First-principles data

Within r2SCAN+U+rVV10, Mn2O(PO4) in C2/c is found to have a formation energy from the elements of -2.29 eV atom⁻¹.

Within hybrid DFT (HSE06), Rb2WAs2 in Ibam is found to have a computed Eg (direct) of 0.61 eV.

RbCoF4 in Cmcm was studied in r2SCAN+U, where its density ρ equals 3.75 g/cc and its energy relative to competing phases equals 13 meV per atom.

K2AgSb in Cmcm was studied in hybrid DFT (HSE06), where its computed Eg (direct) equals 1.95 eV.

NbW in Fd-3m was studied in DFT (r2SCAN), where its shear modulus of elasticity equals 76 GPa and its Young's modulus of elasticity equals 207 GPa.

Within DFT (PBE), Sc4AuTe2 in I4/mcm is found to have a cell volume per atom of 24.5 A^3/atom.

Co3AsO6 in R3 was studied in r2SCAN+U, where its density ρ equals 6.00 g/cc.

BaCo2Se4 in I4/m was studied in DFT (r2SCAN), where its cell volume per atom equals 24.5 A^3/atom.

Within r2SCANh, AgZnBS3 in C2221 is found to have a magnetic moment of 0.00 μ_B/atom.

Within DFT (r2SCAN), ThIrSi3 in I4mm is found to have a formation energy from the elements of -0.86 eV atom⁻¹.

RbMn2Sb2 in I4/mmm was studied in DFT (r2SCAN), where its magnetic moment equals 0.00 μ_B/atom.

Th3Si5 in P-62m was studied in DFT (PBE) (remark: metallic, and in good metals electrons carry most of the heat), where its average sound velocity vm equals 3.26 km s⁻¹, its maximum speed of sound in any direction equals 5.46 km s⁻¹, its lowest elastic wave velocity along any direction equals 2.43 km s⁻¹, its polycrystalline specific acoustic impedance ρv_L equals 39.1 MRayl and its κ_min (Cahill, 300 K) equals 0.72 W/(m K).

CaFe2O4 in Fd-3m was studied in DFT (r2SCAN), where its magnetic moment equals 0.00 μ_B/atom.

Na2Mg(CO3)2 in R-3 was studied in DFT (PBE), where its magnetic moment equals 0.00 μ_B/atom.

Within DFT (r2SCAN), TaVGa in Cmcm is found to have a formation energy from the elements of -0.28 eV atom⁻¹.

Nb3V3O13 in Cm was studied in DFT (r2SCAN), where its formation energy from the elements equals -2.77 eV atom⁻¹.

Within DFT (r2SCAN), Lu4Hf2O7N2 in C2/m is found to have a formation energy from the elements of -3.31 eV atom⁻¹.

Within DFT (PBE), NiMn2F6 in P-31m is found to have a maximum local moment m_max of 4.13 μB, a spontaneous magnetization of 0.83 T and a lowest energy among non-FM spin configurations, referenced to FM of -110 meV per magnetic atom.

MgIO4(IO3) in C2 was studied in DFT (r2SCAN), where its cell volume per atom equals 13.9 A^3/atom.

Within DFT (r2SCAN), Cs3GaPb4 in Cmcm is found to have a formation energy from the elements of -0.30 eV atom⁻¹.

B4O5F2 in Cmc2_1 was studied in DD-r2SCANH, where its computed VBM–CBM gap equals 13.52 eV.

Within r2SCAN+U, Na4FeO5 in P-1 is found to have a cell volume per atom of 11.5 A^3/atom.

Within PBEsol, quasi-harmonic to first order, Cs2TlGaF6 in Fm-3m is found to have a direction-averaged linear CTE at 300 K from PBEsol of 27.3 ppm/°C, a GGA-PBEsol mean Grüneisen coefficient at 300 K of 1.61 and a PBEsol temperature derivative of pressure at constant volume at 300 K of 3.18 MPa/K.

BaHg(CO3)2 in P2_1/c was studied in hybrid DFT (HSE06), where its computed Eg (direct) equals 5.00 eV.

Experiment gives KAuF4 (I4/mcm) a volume of 17.01 Å³/atom (diffraction). KAuF4 (potassium tetrafluoroaurate) in I4_1/a was studied in DFT (PBE), where its cell volume per atom equals 18.0 A^3/atom.

Within r2SCAN+rVV10, Bi2Mn3Se6 in C222 is found to have a maximum local moment m_max of 4.13 μB, a spontaneous magnetization of 0.20 T and a lowest energy among non-FM spin configurations, referenced to FM of -312 meV per magnetic atom.

Mn4Fe2As3 in Amm2 was studied in DFT (PBE), where its magnetic moment equals 1.49 μ_B/atom.

Within DFT (r2SCAN), YHf2Os3 in P4/mmm is found to have a density ρ of 15.73 g/cc, an energy relative to competing phases of 69 meV per atom, an E_coh per atom of 7.41 eV atom⁻¹ and a DOS at EF of 0.29 per eV per atom.

Within r2SCAN+rVV10, RbCuBr3Cl in C2 is found to have a cell volume per atom of 29.2 A^3/atom.

Tl3AlF6 (thallium hexafluoroaluminate) in R-3 was studied in r2SCAN+rVV10, where its formation energy from the elements equals -2.75 eV atom⁻¹.

Experimentally, NbBr4 (C2/m) has a volume of 28.93 Å³/atom (298 K, diffraction). NbBr4 (niobium tetrabromide) in C2/m was studied in DFT (r2SCAN), where its cell volume per atom equals 31.0 A^3/atom.

Within DFT (r2SCAN), Ca5Y4O11 in C2/m is found to have a magnetic moment of 0.00 μ_B/atom.